{"formula": "MgCdS2", "sg": "P-4m2", "xc": "DD-r2SCANH with spin-orbit coupling", "Eg^dir − Eg (DD-r2SCANH) [eV]": 0.00}
{"formula": "Fe4Pt", "sg": "I4/m", "case": "interstitial Be", "xc": "r2SCAN meta-GGA", "binding energy for single-Be insertion [eV]": -2.63, "ΔV_rel(Be_i) [Å^3]": 12.2, "difference in total cell magnetic moment (with minus without one interstitial Be atom) [μB]": -1.15}
{"formula": "Ta3NbCo2", "sg": "Fmm2", "xc": "r2SCAN meta-GGA", "atomic volume [Å^3/atom]": 15.3}
{"formula": "GaAl2N3", "sg": "Cmc21", "xc": "r2SCAN meta-GGA", "calculated band gap Eg [eV]": 4.00, "expt.": "GaAl2N3 (alloy, P63mc): band gap = 4.87 eV (film, optical transmittance and reflectance)"}
{"formula": "orthorhombic SmMnO3", "xc": "r2SCAN meta-GGA", "shear modulus μ [GPa]": 76, "modulus of elasticity [GPa]": 198}
{"formula": "HfPd4Au4", "sg": "I4/mmm", "case": "(210) surface", "xc": "RPBE", "work function φ [eV]": 4.57}
{"formula": "BaPd2Zn2", "sg": "I4/mmm", "xc": "r2SCAN+rVV10", "magnetic moment [μ_B/atom]": 0.00}
{"formula": "Mg2Rh3P3", "sg": "Immm", "xc": "r2SCAN meta-GGA", "atomic volume [Å^3/atom]": 15.5}
{"formula": "CaSnGeO5", "sg": "C2/c", "xc": "HSE06 hybrid DFT", "calculated band gap Eg [eV]": 4.53}
{"formula": "norbergite-type Fe3BO6", "case": "(100) face, on: anion", "xc": "r2SCAN+U", "E_ads(H) on an anion [eV]": -1.20}
{"formula": "ZnIn2SnSb4", "sg": "I-42m", "xc": "the study of doping limits (r2SCAN+rVV10, against HSE06's band edges)", "n-type Fermi-level pinning position below the conduction band edge [eV]": -0.02, "p-type dopability limit above the valence band edge [eV]": -0.12, "lower of the n-type and p-type doping limits [eV]": -0.12}
{"formula": "Cs2NaMoCl6 double perovskite", "sg": "Fm-3m", "xc": "r2SCAN+U+rVV10", "largest atomic magnetic moment [μB]": 2.15, "saturation magnetisation μ_0M_s [T]": 0.00, "ferromagnetic stabilization energy relative to the lowest competing magnetic order [meV per magnetic atom]": -2}
{"formula": "MgNiIr", "sg": "Imma", "case": "(103) face", "xc": "r2SCAN+rVV10", "γ_surf [J m⁻²]": 2.20}
{"formula": "AlHf4N3", "sg": "P63/mmc", "case": "Br_i defect", "xc": "r2SCAN meta-GGA", "binding energy for single-Br insertion [eV]": -2.78, "ΔV_rel(Br_i) [Å^3]": 19.2, "difference in total cell magnetic moment (with minus without one interstitial Br atom) [μB]": 0.00}
{"formula": "Hg4Te3S", "sg": "I-42m", "xc": "r2SCAN meta-GGA", "density [g/cm3]": 7.69, "decomposition energy (negative if stable) [meV per atom]": 22, "cohesive energy of the solid [eV/atom]": 1.63, "density of states at the Fermi level [per eV per atom]": 0.01}
{"formula": "Mg2SnGeN4", "sg": "Pc", "xc": "a calculation of effective masses (r2SCAN on HSE06's structure, without spin-orbit coupling)", "separation ΔE between the top valence band and the next lower band at the hole band edge [eV]": 0.11}
{"formula": "Zn3AlAsS3", "sg": "R3m", "xc": "r2SCAN meta-GGA", "formation energy from the elements [eV/atom]": -0.88}
{"formula": "LaMg4Ir", "sg": "Pmma", "xc": "r2SCAN meta-GGA", "magnetic moment [μ_B/atom]": 0.00}
{"formula": "Rh2HfIn", "sg": "I4/mmm", "xc": "r2SCAN meta-GGA", "formation energy from the elements [eV/atom]": -0.87}
{"formula": "CeRuPN", "sg": "P4/nmm", "xc": "r2SCAN meta-GGA", "Wulff shape elongation": 1, "flatness of the Wulff polyhedron": 1.61, "percentage of total facet area from the dominant form in the equilibrium morphology [%]": 38, "weighted surface energy of the Wulff shape [J m⁻²]": 1.41, "formation energy of a 5 nm nanoparticle [eV/atom]": -1.147, "Wulff crystal sphericity": 0.91}
{"formula": "SrGa2O4", "sg": "Ama2", "xc": "HSE06 hybrid DFT", "calculated band gap Eg [eV]": 4.53, "expt.": "SrGa2O4 (phase not stated): optical gap = 4.7 eV (optical absorption)"}
{"formula": "ZrBeSi", "sg": "P63/mmc", "xc": "DFT (PBEsol)", "bulk modulus B0 [GPa]": 147}
{"formula": "CaNdMnTiO6", "sg": "Pc", "case": "(010) face", "xc": "band alignment (HSE06, as a correction to r2SCAN)", "remark": "the crystal distorts in a learned potential; 4f levels left out", "barrier height for electron injection from InP (HSE06) [eV]": 0.10, "HSE06 valence band offset (hole barrier) from InP [eV]": 0.43, "HSE06 limiting barrier height from InP at the most stable surface [eV]": 0.10}
{"formula": "LaPd2Cu", "sg": "Pnma", "case": "(101) surface", "xc": "r2SCAN meta-GGA", "work function φ [eV]": 2.63}
{"formula": "gamma-Y2Si2O7", "xc": "r2SCAN meta-GGA", "shear modulus μ [GPa]": 66, "modulus of elasticity [GPa]": 172, "expt.": "shear modulus = 61 GPa (γ, ceramic), Young's modulus = 155 GPa (γ, ceramic)"}
{"formula": "CdGa4As4S", "sg": "R3m", "xc": "G₀W₀@r2SCAN", "quasi-particle gap from single-shot GW [eV]": 1.20}
{"formula": "Sb4(TeO4)(PO4)3", "sg": "Cm", "xc": "vdW-DF-cx", "atomic volume [Å^3/atom]": 14.4}
{"formula": "O3-NaVO2", "case": "(10-14) face", "xc": "r2SCAN meta-GGA", "remark": "on (10−14), next to V", "Ea(H2* dissociation, r2SCAN) [eV]": 1.67, "activation barrier Ea for dissociative adsorption of H2(g) calculated with the r2SCAN functional [eV]": 1.589, "dissociative chemisorption energy of H2 with fragments on neighbouring sites at the r²SCAN level [eV]": 0.73, "DFT-r2SCAN transition-state energy for bond cleavage in H2 [eV]": 1.59}
{"formula": "Zn4Te3Se", "sg": "I-42m", "xc": "HSE06 hybrid DFT", "calculated band gap Eg [eV]": 2.21}
{"formula": "TiTaSi", "sg": "I4/mmm", "xc": "r2SCAN meta-GGA", "magnetic moment [μ_B/atom]": 0.00}
{"formula": "BeO", "sg": "F-43m", "case": "(110) face", "xc": "r2SCAN meta-GGA", "γ_surf [J m⁻²]": 1.66}
{"formula": "RbAlSiO4", "sg": "Pnma", "case": "no spin", "xc": "r2SCAN meta-GGA", "atomic volume [Å^3/atom]": 15.6}